Crystal & Space group & System & observed & Functional & Remark & Calculated bandgap energy [eV] \\
\hline
spinel TiS$_2$ & - & shear strain of +1.12% between the [001] and [110] directions & unstrained TiS2 (CdI2 type, P-3m1): band gap 0.3 eV (single crystal) & HSE12s & - & 0.29 \\
Co$_3$Pt & I4/mmm, #139 & -3% axial strain in the [001] direction & - & r2SCAN & - & 0.00 \\
CdHg$_2$Zn$_2$S$_5$ & R3m, #160 & - & - & LDA & doubtful: the gap is so narrow that the bands may be crossed or inverted & 0.14 \\
Ge$_6$Se$_5$Te & C2/m, #12 & - & - & r2SCAN & doubtful: the gap is so narrow that the bands may be crossed or inverted & 0.04 \\
C$_{14}$H$_{14}$B$_2$N$_2$O$_{12}$Pt & P$\bar{1}$, #2 & pressurized to 3 GPa & - & HSE06+D3(BJ) & - & 2.69 \\
MgLaNi$_2$Ga$_2$ & P$\bar{3}$m1, #164 & under biaxial strain of +0.8% in the (0001) plane & - & LDA & - & 0.00 \\
ordered CdSe$_{0.2}$Te$_{0.8}$ & I$\bar{4}$, #82 & - & CdSe0.2Te0.8 (alloy, F-43m): band gap 1.43 eV (photoluminescence) & PBEsol+D3 & - & 0.78 \\
Cs$_2$FeBrF$_6$ & I4/mmm, #139 & alternating spin-up and spin-down (110) planes & - & HSE06 & - & 3.02 \\
Ga$_2$S$_3$ & Cm, #8 & -0.8% axial strain in the [001] direction & unstrained Ga2S3 (Cc): band gap 3.2 eV & HSE06 & - & 2.64 \\
C5H4Br2OS2 & C2/c & at 3 GPa & - & HSE06+D3(BJ) & - & 3.28 \\
Cs$_2$HfCl$_4$Br$_2$ & C2/m, #12 & - & - & r2SCAN & - & 4.17 \\
Tl$_2$Cu$_2$HfSe$_4$ & C2/m, #12 & - & - & PBEsol0 & - & 1.58 \\
YZn$_4$Ga & Cmmm, #65 & - & - & HSE06 & - & 0.00 \\
CoPt$_3$Fe$_4$ & C2/m, #12 & - & - & PBEsol+DMFT & - & 0.00 \\
GaAlTe3 & Cmc21 & - & - & HSE12 & - & 1.60 \\
ordered Co$_3$Al$_{2.5}$Ga$_{1.5}$ & Pm, #6 & 75% unlike-species pairs, Pm ordering & - & vdW-DF3-opt1 & - & 0.00 \\
S & Pnnm, #58 & under biaxial strain of -1.5% in the (001) plane & unstrained S (native sulfur, Fddd): band gap 2.6 eV (approximate) & evGW0@r2SCAN & - & 3.70 \\
CoPt$_3$Ni$_4$ & Imm2, #44 & under biaxial strain of -1% in the (100) plane & - & HSE06 & - & 0.00 \\
MnCo2InN & P4/mmm & - & - & MS-B86bl & - & 0.00 \\
Y4ZrN5 & I4/m & - & - & HSE06 & - & 0.00 \\
NiO & I4/mmm, #139 & spiral magnetic structure, 120° turn angle & NiO (rocksalt (cubic), Fm-3m): band gap 4.3 eV & rev-vdW-DF2 & - & 0.00 \\
CrSbF$_6$ & R$\bar{3}$, #148 & - & - & PBEsol & - & 1.56 \\
Pb$_7$Se$_6$Te & C2/m, #12 & - & - & LAK & - & 1.02 \\
TaMo3Pt2Co2 & Fmm2 & - & - & HSE12s & - & 0.00 \\